Computed values

Calculations on Zr4CoAg (space group I422) with GGA-PBEsol yield a volume per atom of 19.1 Å^3/atom.
Calculations on NiAgCu (space group P3m1) with EAM (force field) yield a single-crystal elastic constant C44 of 27.84 GPa, a Poisson's ratio (Hill) of 0.383, a longitudinal wave velocity of the polycrystalline aggregate of 4.123 km s⁻¹, a S-wave velocity of the polycrystalline material of 1.798 km s⁻¹ and a θD from the mean sound velocity of 252.1 K.
With GGA-PBEsol, we obtain for Al3NPAs (space group Cm) a mass density of 3.216 g/cc, an average nearest-neighbor distance ⟨dNN⟩ of 2.112 Å, a lattice parameter along the a axis of 18.99 Å, a cell length b of 3.620 Å, a cell length c of 6.381 Å and an interaxial angle β in the conventional cell of 109.0 deg.
With r²SCAN+rVV10, we obtain for BSb (space group P-6m2) a softest optical mode frequency at q = 0 (negative if unstable) of -129.7 cm^-1.
Calculations on RuNiGeSi (space group P4mm) with GGA-PBEsol yield a mass density of 8.740 g/cc, an average nearest-neighbor distance ⟨dNN⟩ of 2.478 Å, a lattice parameter along the a axis of 2.933 Å, a cell length c of 5.754 Å and a mean distance between the nickel site and the 13 closest atoms of 2.640 Å.
With GGA-PBEsol, we obtain for LaRu3Si2 (space group P6/mmm) (at p = 12 GPa) a DOS near EF (about ±0.2 eV) of 0.849 states/eV per atom.
With r²SCAN, we obtain for YBO3 (space group Pm-3m) a directionally averaged hole effective mass (harmonic mean) of 0.725 m_0.
Calculations on Ba2AgSb (space group Fm-3m) (-1% (110) biaxial strain) with MACE-MPA-0 (machine-learned potential) yield an energy relative to the unstrained structure of 1.215 meV/atom and a mean in-plane stress σ∥ (positive = tensile) of -0.525 GPa.
With EAM (force field), we obtain for B2 NiAl a volume per atom of 13.3 Å^3/atom. Measurements on NiAl (Pm-3m) find a volume of 11.96 Å³/atom (diffraction).
With PBE+U, we obtain for K2NbVO6 (space group P4/mmm) a volume per atom of 12.5 Å^3/atom.
Calculations on Hf2Ta5C7 (space group I4/mmm) (+3% uniaxial strain along [110]) with GGA-PBE yield a DOS near EF (about ±0.4 eV) of 0.297 states/eV per atom, an energy relative to the unstrained structure of 18.08 meV/atom and a uniaxial stress (tension positive) of 15.86 GPa.
Calculations on RuCo2Cu (space group Cm) ((100) in-plane biaxial strain of +3%, no out-of-plane cell relaxation) with GGA-PBE (remark: doubtful) yield a distance from copper to the furthest atom in its first coordination sphere of 2.688 Å.
Calculations on SnMo2ReS8 (space group P-6m2) with PBE+D3(BJ) yield a mass density of 5.644 g/cc, an average nearest-neighbor distance ⟨dNN⟩ of 2.445 Å, a lattice parameter along the a axis of 3.285 Å, a cell length c of 23.72 Å and a mean distance between the tin site and the 6 closest atoms of 2.523 Å.
With GGA-PBEsol, we obtain for a 2D form of TaWS2Se2 a DOS near EF (about ±0.2 eV) of 0.379 states/eV per atom.
With PBE+D3(BJ), we obtain for Hf3ZrS3Se5 (space group P3m1) (+1.2% biaxial strain in the (0001) plane) an ε⊥ (normal to the (0001) plane) of -0.497 %.
With PET-OMat-S (machine-learned potential), we obtain for zinc-blende BP (space group F-43m) a volume per atom of 11.7 Å^3/atom. When it is measured, the volume is 11.77 Å³/atom (diffraction).